Compound; Space group; expt.; Functional; G [GPa]; Young's modulus [GPa]; Poisson ratio; ρ_calc [g/cm³]; Inverse volume compressibility [GPa]; Universal anisotropy index A^U
Ca₂Pd₃GaSi₄; P4̄m2, no. 115; -; r2SCAN; 36.8; 99.1; 0.35; 5.51; 107; 0.23
RhSbSe; P2₁3, no. 198; density = 8.56 g/cm³ (pyrite type, 298 K, ordered, X-ray density); r2SCAN; 75.1; 187; 0.25; 8.36; 122; 0.18
Cs₄SnO₄; P2₁/c, no. 14; -; r2SCAN+rVV10; 9.9; 26.7; 0.35; 5.23; 27.9; 0.63
La₈Sc₂In; C2/m, no. 12; -; r2SCAN; 18.9; 46.9; 0.24; 5.93; 29.9; 0.77
TaGeSb; P4/nmm, no. 129; -; r2SCAN; 89.9; 221; 0.23; 10.9; 137; 0.17
Eu2MgH6; P-3m1; -; r2SCAN; 43.0; 101; 0.18; 5.44; 52.0; 0.13
Y2Fe5Ni3B2; P6mm; -; r2SCAN; 86.4; 218; 0.26; 7.03; 151; 0.06
monazite-(Nd) (neodymium phosphate); -; shear modulus = 63 GPa (polycrystal), Young's modulus = 157 GPa (polycrystal), density = 5.43 g/cm³ (monazite, natural mineral, calculated from cell), bulk modulus = 127 GPa (polycrystal); r2SCAN; 62.2; 160; 0.29; 5.39; 124; 0.50